Simulation summary

[HSE06] RbVF3 (space group P63/mmc): computed minimum direct band gap = 3.52 eV, D_calc = 3.72 g/cc
[HSE06] KF3 (space group I41/amd): computed minimum direct band gap = 4.49 eV
[r2SCAN+U] Rb2CoI4 (space group P21/m): computed minimum direct band gap = 2.56 eV
[HSE06] SrLaTaO5 (space group C2): computed minimum direct band gap = 5.34 eV
[r2SCAN+U+rVV10] Mn2VF6 (space group P42/mnm): computed minimum direct band gap = 1.93 eV
[HSE06] Na2Li2BaTe3 (space group P4mm): computed minimum direct band gap = 2.39 eV
[r2SCAN+U] CuFeCl6 (space group P2/c): computed minimum direct band gap = 0.51 eV
[r2SCAN+U] FeThI5Br (space group Cc): computed minimum direct band gap = 2.74 eV
[r2SCAN+rVV10] FeF2 (space group P-3m1): computed minimum direct band gap = 1.34 eV
[r2SCANh] KNaO (space group I-4): computed minimum direct band gap = 3.08 eV, D_calc = 2.45 g/cc
[r²SCAN] TlPbCr3Se6 (space group C2): computed minimum direct band gap = 0.18 eV
[HSEsol] CsAlI4 (space group P21/c): computed minimum direct band gap = 4.74 eV, D_calc = 3.80 g/cc, energy relative to competing phases = -97 meV atom⁻¹
[r²SCAN] KO3 (space group P21): computed minimum direct band gap = 1.78 eV
[HSE06] AcPdSb (space group F-43m): computed minimum direct band gap = 1.19 eV
[r2SCAN+rVV10] KVBr3 (space group P63/mmc): computed minimum direct band gap = 2.44 eV
[r2SCAN+rVV10] RbMnP (space group P4/nmm): computed minimum direct band gap = 1.30 eV
[HSE06] Pb2O3 (space group Pcca): computed minimum direct band gap = 1.02 eV
[HSE06] SrNb2O6 (space group Pmm2): computed minimum direct band gap = 3.90 eV, D_calc = 4.99 g/cc; vs measured: SrNb2O6 (P21/c): band gap 4.18 eV (powder, UV-vis diffuse reflectance absorption edge), density 5.174 g/cm³ (from XRD lattice parameters)
[r²SCAN] MgZn2As2 (space group P-3m1): computed minimum direct band gap = 1.22 eV
[HSE06] LaCuSnS3 (space group P21/m): computed minimum direct band gap = 1.28 eV
[HSE06] MnCrO4 (space group Cmcm): computed minimum direct band gap = 1.23 eV
[HSE06] TlAgCd2Se4 (space group I-42m): computed minimum direct band gap = 0.68 eV
[r²SCAN] BiZnS2Cl (space group Pnma): computed minimum direct band gap = 2.68 eV
[HSE06] Ca3Al2P4 (space group C2/c): computed minimum direct band gap = 1.93 eV